DFT results

[LDA] Hg5S3Te2 in I4/mmm, #139: atomic volume = 22.9 Å3/atom
[PET-OMAD-S (machine-learned potential)] Pb4S3Te in P-1: atomic volume = 27.5 Å3/atom
[PBE] TaNiAl2 in I-4m2, #119, +3% uniaxial strain along [110]: atomic volume = 15.0 Å3/atom
[PW91] TiMoN2 in P-3m1, #164: atomic volume = 9.9 Å3/atom
[r2SCAN] FeB-type TiSi in Pnma: atomic volume = 14.8 Å3/atom
[r2SCAN+D3(BJ)] ZnO in R-3m: atomic volume = 9.7 Å3/atom; vs experiment: ZnO (P63mc): volume = 11.80 Å³/atom (diffraction)
[PET-OMat-S (machine-learned potential)] In2Ga3P2As3 in Imm2, at 2 GPa: atomic volume = 24.0 Å3/atom
[PET-MAD-S 1.6 (machine-learned potential)] Ba2HfTiO6 in Fm-3m, #225 (remark: doubtful: the cells may differ in a second way, such as a distortion that only some of them made, so their differences needn't come from the stated change): atomic volume = 13.6 Å3/atom
[PBE] orthorhombic tridymite (silica) in C2221, #20, +3% biaxial strain in the (100) plane: atomic volume = 17.0 Å3/atom; vs experiment: unstrained SiO2 (C2221): volume = 15.08 Å³/atom (diffraction)
[MACE-MPA-0 (machine-learned potential)] LuTiSO6 in P312, #149: atomic volume = 10.8 Å3/atom
[PBE] V6Pt7Ga8Al8 in Fm-3m, #225: atomic volume = 15.6 Å3/atom
[PBEsol] TaNbW2Mo2 in Amm2, #38, -0.8% biaxial strain in the (100) plane: atomic volume = 15.9 Å3/atom
[CHGNet 0.3.0 (machine-learned potential)] L12 ScIn3: atomic volume = 23.9 Å3/atom; vs experiment: volume = 22.18 Å³/atom (diffraction)
[PET-OMat-S (machine-learned potential)] CaHfCu10 in P6/mmm: atomic volume = 14.4 Å3/atom
[PET-OMAD-S (machine-learned potential)] α-cadmium sulfate in Pmn21, #31, -1.5% biaxial strain in the (001) plane: atomic volume = 12.2 Å3/atom; vs experiment: unstrained CdSO4 (Pmn21): volume = 12.12 Å³/atom (diffraction)
[PBEsol] BaZnGeSb2 in P-6m2, #187: atomic volume = 32.6 Å3/atom
[PBE] V2GaN in P63/mmc: atomic volume = 11.8 Å3/atom
[PBE] B2NP in P3m1, #156: atomic volume = 8.9 Å3/atom
[SevenNet-0 (machine-learned potential)] InB4N5 in R3m, #160 (remark: doubtful: it relaxed to a cell whose proportions differ from the given one's by over 8%): atomic volume = 7.4 Å3/atom
[PBE] CsTe2O6 in Fd-3m, #227: atomic volume = 16.4 Å3/atom; vs experiment: volume = 15.27 Å³/atom (233 K, diffraction)
[PET-OMAD-S (machine-learned potential)] TiPtSiGe in Pmc21 (remark: doubtful: it relaxed to a cell whose proportions differ from the given one's by over 8%): atomic volume = 15.4 Å3/atom
[PET-MAD-S 1.6 (machine-learned potential)] In3Ag5S4 in Cm, at 1 GPa (remark: doubtful: it relaxed to a cell whose proportions differ from the given one's by over 8%): atomic volume = 25.0 Å3/atom
[Stillinger-Weber (force field)] CdZn5SeTe5 in P3m1, #156: atomic volume = 28.2 Å3/atom
[PBEsol] SrZnH2F2 in Cmmm, #65: atomic volume = 14.4 Å3/atom
[PET-OMat-S (machine-learned potential)] RbN2 in I4/mmm, #139: atomic volume = 23.0 Å3/atom
[EDIP (force field)] zincblende silicon carbide, +0.75% biaxial strain in the (110) plane: atomic volume = 10.5 Å3/atom; vs experiment: unstrained SiC (F-43m): volume = 10.35 Å³/atom (diffraction)
[PBE] HfZrNbN3 in P3m1: atomic volume = 11.6 Å3/atom
[PBEsol] PbRuO4 in P-421m, #113, -3% biaxial strain in the (100) plane: atomic volume = 12.1 Å3/atom
[PBEsol] FePt2Ni in P4/mmm, #123: atomic volume = 13.2 Å3/atom
[PBE] SnPbZr2O6 in Pmm2, #25, +1.5% uniaxial strain along [010]: atomic volume = 15.0 Å3/atom
[PBE] Si6C5Ge in Cm, #8, -1.2% biaxial strain in the (001) plane: atomic volume = 11.7 Å3/atom
[PET-OMat-S (machine-learned potential)] CaGe2 (calcium digermanide) in P63mc, #186: atomic volume = 24.1 Å3/atom